Measurements on unstrained CuO (C2/c) find a volume of 10.11 Å³/atom (diffraction). We ran AM05 on copper(II) oxide (CuO) [P4₂/mmc, no. 131] (+1% strain applied along the [110] axis) and found that its mean atomic volume is 11 Å³/atom. We ran r2SCAN on Sr₂TiBiO₆ [P4/mmm, no. 123] and found that its mean atomic volume is 14 Å³/atom. We ran PBEsol on InGaBSb₃ [Imm2, no. 44] and found that its mean atomic volume is 26 Å³/atom. When Ag4LiF5 [R-3m] is calculated with WC, the mean atomic volume is 13 Å³/atom. We ran PBEsol on TaNbCN [P3m1, no. 156] and found that its mean atomic volume is 11 Å³/atom. When GaSi₃ [Fm3̄m, no. 225] is calculated with PBE, the mean atomic volume is 16 Å³/atom. We ran PBE on Mg₄SnSiO₈ [P2/m, no. 10] and found that its mean atomic volume is 10 Å³/atom. When Sr₂BiTaO₆ [Amm2, no. 38] (biaxially strained by -2% in the (010) plane) is calculated with PBEsol, the mean atomic volume is 16 Å³/atom. In the lab, AgIn2 (I4/mcm) at ambient pressure shows a volume of 22.17 Å³/atom (diffraction). When AgIn₂ [I4/mmm, no. 139] (external pressure of 1 GPa) is calculated with SevenNet-0 (machine-learned potential), the mean atomic volume is 23 Å³/atom. In the lab, SbFeO2F2 (C2/c) at ambient pressure shows a volume of 13.15 Å³/atom (293 K, diffraction). When SbFeO2F2 [C2/c] (at 2 GPa) is calculated with PBEsol, the mean atomic volume is 13 Å³/atom. In experiments on NbC (Fm-3m), the volume is 11.16 Å³/atom (diffraction). When rock salt niobium monocarbide is calculated with PBEsol, the mean atomic volume is 11 Å³/atom. We ran PBE on HfZrN₂ [P6̄m2, no. 187] and found that its mean atomic volume is 12 Å³/atom.